DFT-HSE06 predicts that Sr3V2O8 (R-3m) (+2% biaxial strain in the (10-10) plane) has an average volume per atom of 14.5 A^3/atom. Measurements on unstrained Sr3V2O8 (R-3m) find a volume of 14.10 Å³/atom (diffraction).
DFT-PBEsol gives CuCo6Ti5 (Immm) (remark: without LO-TO splitting) a top zone-centre optical mode of 317 cm⁻¹.
r2SCAN+D3(BJ) predicts that I2Br (C2) (+0.5% uniaxial strain along [100]) has an average volume per atom of 40.6 A^3/atom.
DFT-r2SCAN predicts that CrMo6Ta (C2/m) (C2/m order) has an average volume per atom of 15.4 A^3/atom.
rVV10+SOC gives Pb2SrTe3 (P-3m1) (on the lattice of SrSn2Te3) a θD from elastic constants of 181.8 K.
PET-OMat-S+D3(BJ) (machine-learned potential) gives ordered Mg0.75Zn0.25O (Pmmm) (+2% biaxial strain in the (100) plane) an average volume per atom of 9.8 A^3/atom.
MACE-MPA-0 (machine-learned potential) predicts that Al3InBAs5 (Cm) has a shear modulus (VRH average) of 31.19 GPa, a polycrystalline Young's modulus (Hill) of 81.88 GPa, a Poisson's ratio (Voigt–Reuss–Hill average) of 0.313, an empirical-model Hv of 4.709 GPa, a polycrystalline longitudinal elastic wave velocity vl of 5.165 km/s and a vt (polycrystal) of 2.697 km/s.
PET-MAD-S 1.6 (machine-learned potential) gives Al8Mo3Ti (Pm) a minimum optical phonon frequency ω_min at the Γ point (imaginary modes negative) of 39.40 cm⁻¹.
DFT (LDA) predicts that Au2Te2Se (C2/m) has a calculated VBM–CBM gap of 0.00 eV.
DFT-PBEsol predicts that TaY2As3O (Immm) has a near-Fermi-level density of states (DOS, window half-width ≈ 0.2 eV) of 0.173 states/eV per atom, a shear modulus (VRH average) of 40.49 GPa, a polycrystalline Young's modulus (Hill) of 108.1 GPa, a Poisson's ratio (Voigt–Reuss–Hill average) of 0.335, a polycrystalline longitudinal elastic wave velocity vl of 4.877 km/s and a vt (polycrystal) of 2.430 km/s.
DFT-HSE06 predicts that InGaO3 (P61) (-2% uniaxial strain along [0001]) has a calculated minimum direct energy gap of 3.666 eV, an E_strained − E_unstrained of 1.664 meV/atom and a tension-positive uniaxial stress of -1.614 GPa. Measurements on unstrained InGaO3 (β-Ga2O3 type, C2/m) find a band gap of 3.3 eV (approximate).
SevenNet-0 (machine-learned potential) gives Mn2Co4SiGe (P4/mmm) an average volume per atom of 11.4 A^3/atom.
HSE06+D3 predicts that calomel (HgCl) has a calculated VBM–CBM gap of 3.69 eV. Experiment gives it a band gap of 3.5 eV.
DFT-r2SCAN gives Sn2Si7C (R3m) a length of lattice vector a of 3.863 Å, a unit-cell parameter c of 47.76 Å, a ρ of 3.599 g/cc and a ⟨dNN⟩ of 2.271 Å.
PBEsol+D3(BJ) gives SeS2 (P63/mmc) (remark: doubtful: it relaxed to a cell whose proportions differ from the given one's by over 8%) an average volume per atom of 17.2 A^3/atom.
r2SCAN+D4 predicts that CS2 (Cmce) (at 1 GPa) has a calculated VBM–CBM gap of 2.96 eV.
DFT-PBEsol gives Ga3B3As4Bi2 (P3m1) (+3% uniaxial strain along [11-20]) a calculated VBM–CBM gap of 0.00 eV.
DFT-HSE06 gives NbIr2 (Fd-3m) a calculated VBM–CBM gap of 0.00 eV.
PET-OMAD-S+D3(BJ) (machine-learned potential) predicts that GaBiSO6 (P312) has a bulk modulus B of 166 GPa.
DFT-r2SCAN predicts that LaTeSe2O (P4/nmm) (+2.25% biaxial strain in the (001) plane, other dimensions held) (remark: doubtful) has an E_strained − E_unstrained of 13.25 meV/atom.
r2SCAN+D3(BJ) predicts that SnH3Br (Cmc21) has an electron effective mass m* of 0.45 m0.
DFT-r2SCAN gives Pd2Pt2GeSi3 (Pm) an E_form of -0.57 eV per atom.
DFT-HSE06 gives Cu3NS4 (I-42m) (remark: doubtful) a calculated VBM–CBM gap of 1.02 eV.
DFT-r2SCAN gives W4VGe3 (I4/mcm) (+1.5% biaxial strain in the (001) plane, other dimensions held) a ⟨dNN⟩ of 2.576 Å, a min. V–1NN distance of 2.445 Å and a maximum distance from V to its first-shell neighbors of 2.601 Å.